According to PBE, a two-dimensional (2D) nanosheet of Bi2InSbTe6 has an effective mass of electrons of 0.34 m₀. According to SevenNet-l3i5 (machine-learned potential), NiO (nickel(II) oxide) [P42/mmc, No. 131] (-1% uniaxial strain along [100]) (remark: without LO-TO splitting) has a highest Γ-point phonon frequency of 476 1/cm. When unstrained NiO (R-3m) is measured, the highest zone-centre phonon is 398.6 cm⁻¹ (295 K, infrared reflectivity). According to r2SCAN, HfPbS2Sb2 [P4mm, No. 99] has a volume of 24.6 Å^3/atom. According to PBEsol, C6HfTa4W [P3m1, No. 156] has a theoretical band gap of 0.00 eV.